Computed values

[DFT-PBE] monoclinic HfCO4 in Cc: average Hf-site bond length (5 nearest neighbors) = 2.041 Å
[DFT-PBE] orthorhombic ZrSiO4 in Cmmm, P = 3 GPa: electron effective mass m* = 0.59 m0
[PET-OMAD-S (machine-learned potential)] orthorhombic ordered Sn0.1Si0.4Ge0.5 in Imm2, +2% biaxial strain parallel to (001): volume = 22.9 Å3/atom
[r2SCAN+rVV10] tetragonal Bi2HfSrSb4 in P4/mmm, P = 1 GPa (remark: doubtful: the k-mesh, or the interpolation on it, may be too coarse): DOS at E_F = 0.691 states/eV per atom
[PBE+D3(BJ)] Ca2CdSnF8 in P4mm: volume = 15.0 Å3/atom
[DFT-PBEsol] cubic ordered Ta0.25Nb0.75 in Pm-3n, same cell size and shape as TaMo3: lowest zone-center optical phonon frequency (negative if imaginary) = 87.12 1/cm
[revPBE] tetragonal LaOF, uniaxial [110] strain of -3.6%: volume = 16.5 Å3/atom; vs lab value: unstrained LaOF (P4/nmm): volume 16.32 Å³/atom (diffraction)
[DFT-PBEsol] orthorhombic Zr2HfN3 in Cmmm: volume = 11.6 Å3/atom